At the vdW-DF level, Rh3In (space group Pm-3m) shows a density of states within about 0.2 eV of the Fermi level of 1.303 states/eV per atom and a mean Fermi velocity of 2.741 10⁵ m/s. According to PET-OMat-S (machine-learned potential), RbY2TlS4 (space group P-6m2) has a volume of 27 Å³/atom. At the HSE06 level, Zn6SnO8 (space group Fm-3m) shows a theoretical band gap of 2.9 eV. At the BLYP level, SrMo2Si2C (space group P4/mmm) shows a volume of 17 Å³/atom. At the PBEsol level, beta-Al2TiO5 (uniaxial [001] strain of -2%) shows an energy relative to the unstrained cell of 3.215 meV/atom and a uniaxial stress, positive in tension of -5.203 GPa. At the HSE06 level, Ta5NbN6 (space group I4/mmm) shows a density of states within about 0.4 eV of the Fermi level of 0.419 states/eV per atom. At the PET-MAD-S 1.6 (machine-learned potential) level, Ti2NbAu (space group P4/mmm) shows a bulk modulus of 137 GPa. At the HSE06 level, MgHg2BeTe4 (space group P-4m2) shows a lowest optical phonon at the zone centre (negative if imaginary) of 25.84 cm⁻¹. According to optB88-vdW, cubic YOF (space group F-43m) has a theoretical smallest direct gap of 5.746 eV. In experiments on YOF (R-3m), the band gap is 7.2 eV (powder). At the HISS level, NiAs-type NbS (+1.5% biaxial strain parallel to (10-10)) shows a volume of 15 Å³/atom. Experimentally, unstrained NbS (P63/mmc) has a volume of 15.42 Å³/atom (diffraction). At the TPSS level, NaBTiO4 (space group I-4) shows a theoretical band gap of 4.3 eV. At the r2SCAN level, Mg3N2 (space group R-3c) shows a formation energy of -0.9 eV/atom. In experiments on Mg3N2 (cubic, Ia-3), the formation enthalpy is -461.5 kJ/mol (298 K). At the GFN1-xTB (tight binding) level, ordered Si0.5Ge0.375Sn0.125 (space group Cm) (-3% biaxial strain parallel to (001)) shows a density of states within about 0.2 eV of the Fermi level of 0.120 states/eV per atom, an energy relative to the unstrained cell of 15.19 meV/atom and a mean in-plane stress, positive in tension of -3.247 GPa. According to vdW-DF-cx, CdSnS2 (space group P4/mmm) (remark: without LO-TO splitting) has a highest zone-center phonon of 199 cm-1. At the WC level, YGaO3 (space group R-3c) shows a hole mass (harmonic mean over directions) of 1.088 m_e. At the r2SCAN level, La2Ni4AsPN2 (space group Amm2) shows a volume of 14 Å³/atom. At the PBEsol level, Nb2RuNiSn2 (space group I-42d) shows a lowest optical phonon at the zone centre (negative if imaginary) of 96.04 cm⁻¹. At the BEEF-vdW level, Ag2CuAl (space group P2/m) shows a density of states within about 0.2 eV of the Fermi level of 0.294 states/eV per atom and a mean Fermi velocity of 9.687 10⁵ m/s. At the DD-RSH-CAM level, SnPb3Se3Te (space group R3m) shows a theoretical band gap of 1.4 eV. At the LDA level, Sc4MgZn3Sn4 (space group Imm2) (remark: doubtful: it includes the strain energy of another functional's geometry) shows a formation energy of -0.5 eV/atom. At the v2-sregTM level, SnSTe (space group P-6m2) (on the lattice of TiSTe) shows a density of states within about 0.2 eV of the Fermi level of 0.455 states/eV per atom. According to HSE06+D3(BJ), Sb2Se2Te (space group R-3m) has a volume of 27 Å³/atom. Measurements on Sb2Se2Te (R3m) find a volume of 28.79 Å³/atom (diffraction). At the HSE06+D3(BJ) level, BiIn2ScTe6 (space group Cm) shows a theoretical band gap of 0.4 eV. At the HISS level, CaGeN (space group P4/nmm) (uniaxial [001] strain of +1%) shows a lowest optical phonon at the zone centre (negative if imaginary) of 135.7 cm⁻¹. According to r2SCAN+D3(BJ), VF2Cl2 (space group P2/c) has a lattice constant a of 5.287 Å, a lattice constant c of 4.843 Å, a density of 2.747 g/cm³, a mean distance to the nearest neighbour of 1.947 Å and a β of the conventional cell of 96.72 °. According to PBEsol, InGa2BAs4 (space group R3m) (-0.8% biaxial strain in the (0001) plane) has a theoretical band gap of 0.0 eV. According to r2SCAN+rVV10, SnGe4C (space group I-4m2) (at 1 GPa) has a density of states within about 0.2 eV of the Fermi level of 0.173 states/eV per atom. At the LDA level, ordered BaS0.25Se0.75 (space group P4/mmm) (remark: doubtful) shows an electron effective mass of 0.37 m_e. According to HSE06, ordered CdSe0.25Te0.75 (space group Pm) (-1.5% biaxial strain in (001), no Poisson relaxation) has a theoretical smallest direct gap of 1.357 eV, an energy relative to the unstrained cell of 4.617 meV/atom and a mean in-plane stress, positive in tension of -1.508 GPa. According to PBEsol, CaZn3O4 (space group P-4m2) has a volume of 13 Å³/atom. At the PBEsol level, BaSbH (space group R3m) shows a lowest optical phonon at the zone centre (negative if imaginary) of 92.03 cm⁻¹. At the revM06 level, CuAgSO4 (space group I-4) shows a theoretical band gap of 4.4 eV.